DFT results

## HfTaZr in Imma
PET-MAD-S 1.6 (machine-learned potential) results
volume per atom: 21.6 Å3/atom

## TaAlN in P4/nmm
LAK results
volume per atom: 13.4 Å3/atom

## VPt2Al4 in R-3m
SevenNet-l3i5 (machine-learned potential) results
remark: not the ground state
volume per atom: 15.5 Å3/atom

## Rb2CaMgSb2 in P-4m2, under uniaxial strain of -1% in the [001] direction
PBEsol results
effective mass of electrons: 0.16 mₑ

## Cu4Ga3Sn3 in P3m1
MACE-MPA-0 (machine-learned potential) results
volume per atom: 18.9 Å3/atom

## FePt5 in P4/mmm
r2SCAN results
volume per atom: 14.9 Å3/atom

## YSc2Si4 in Immm
PET-OMat-S (machine-learned potential) results
remark: without LO-TO splitting
highest Γ-point phonon frequency: 455 cm^-1

## β-MgMoO4, -2.25% biaxial strain in (001), no Poisson relaxation
HSE06 results
theoretical Eg (direct): 5.346 eV
E(ε) − E(0): 10.55 meV per atom
average in-plane stress (tensile positive): -5.498 GPa
experiment: unstrained MgMoO4 (C2/m): band gap 4.97 eV (single crystal, optical absorption edge)

## C26H16S2 in P2/c
LDA results
theoretical band gap: 2.34 eV

## CuS in C2/m
PBEsol results
electronic density of states near the Fermi level (within about 0.2 eV): 0.403 states/eV per atom
Fermi-surface average of vF: 4.879 10⁵ m/s

## W2RuB2 in P4/mbm
SevenNet-0 (machine-learned potential) results
Voigt–Reuss–Hill shear modulus: 63.64 GPa
Hill-averaged Young's modulus: 179.8 GPa
C11: 441.9 GPa
C12: 287.9 GPa
C13: 329.7 GPa
C33: 342.2 GPa

## MoAl2 in I4/mmm
LDA results
remark: doubtful: the cell is unstable against strain in DFT
C11: 123.4 GPa
C12: 219.3 GPa
C13: 119.4 GPa
C33: 225.4 GPa
C44: 85.49 GPa

## Ga2Al2NP3 in P3m1
GFN1-xTB (tight binding) results
C44: 28.57 GPa
Poisson's ratio from the Hill-averaged bulk and shear moduli: 0.295
Vickers hardness (empirical model): 5.244 GPa
speed of sound (longitudinal, polycrystalline): 6.151 km/s
transverse acoustic velocity vT in polycrystalline form: 3.315 km/s
Debye temperature derived from elastic moduli: 407.8 K

## GaSbSe in Cm
rev-vdW-DF2 results
effective mass of electrons: 0.19 mₑ

## YCuTe2 in C2/m
HSE06 results
theoretical Eg (direct): 1.275 eV
hole effective mass (harmonic mean over directions): 0.317 mₑ
Voigt–Reuss–Hill shear modulus: 21.00 GPa
Hill-averaged Young's modulus: 53.58 GPa
Poisson's ratio from the Hill-averaged bulk and shear moduli: 0.276
speed of sound (longitudinal, polycrystalline): 3.357 km/s

## VSn2Pt2S10 in P-3m1, on the lattice of VSn2Pt2Se10
rev-vdW-DF2 results
total magnetic moment per atom: 0.07 μB/atom

## Ag3NbSeTe3 in R3m
HSE06 results
effective mass of electrons: 1.08 mₑ

## Nb2RuIrO8 in Imm2, +1.5% biaxial strain in (001), no Poisson relaxation
r2SCAN+SOC results
largest local spin magnetic moment μ_spin: 0.729 μ_B
max. abs. orbital moment on a single atom: 0.047 μ_B

## InGaAl2BP5 in Cm
TASK results
effective mass of electrons: 0.36 mₑ

## Co4Au5In in P4/mmm
PBEsol+DMFT results
largest lasting magnetic moment of any d shell in the paramagnetic regime: 1.774 μ_B
highest instantaneous on-site magnetic moment of the d electrons: 1.920 μ_B

## BaRhO6Br in P312
MACE-MPA-0 (machine-learned potential) results
volume per atom: 16.0 Å3/atom

## NiCu5 in Cmmm, 5 GPa
vdW-DF2 results
electronic density of states near the Fermi level (within about 0.2 eV): 0.374 states/eV per atom

## LiHg2TlTe4 in I-42m
PBEsol results
Voigt–Reuss–Hill shear modulus: 10.82 GPa
Hill-averaged Young's modulus: 29.09 GPa
C11: 39.06 GPa
C12: 26.74 GPa
C13: 26.73 GPa
C33: 42.01 GPa

## ZrAlNi6 in P4/mmm, cell parameters taken from ZrCoNi6
MACE-MPA-0 (machine-learned potential) results
bulk modulus K: 186 GPa

## YRu3AlSn in P6/mmm
PBEsol results
ΔEf: -0.22 eV per atom

## monoclinic benzene (C6H6) in P21/c, at 1.5 GPa
DD-r2SCANH results
theoretical Eg (direct): 6.784 eV

## Sn5Si4C3 in Pm, on the lattice of Ge5Si4C3
r2SCAN results
mean NN distance: 1.965 Å

## ordered Ta0.5Nb0.5C in P-6m2, 20 GPa
PET-OMAD-S (machine-learned potential) results
volume per atom: 10.3 Å3/atom

## MgMnCu4Al2 in P4/mmm, on the lattice of MgMnCu4Zn2
PBEsol results
reflectance (589 nm): 55.55 %
589 nm refractive index: 2.442
absorption index k at 589 nm: 3.182
193 nm refractive index: 0.981
absorption index k at 193 nm: 2.062

## WFe5 in P-62m
PET-OMat-S (machine-learned potential) results
ΔEf: 0.11 eV per atom

## BaMn2As2O in P4/mmm, ↑↑↓
LDA results
total magnetic moment per atom: 0.34 μB/atom

## In3Al2GaN5As in Cm, under uniaxial strain of -1.5% in the [010] direction
HSE06 results
theoretical band gap: 0.00 eV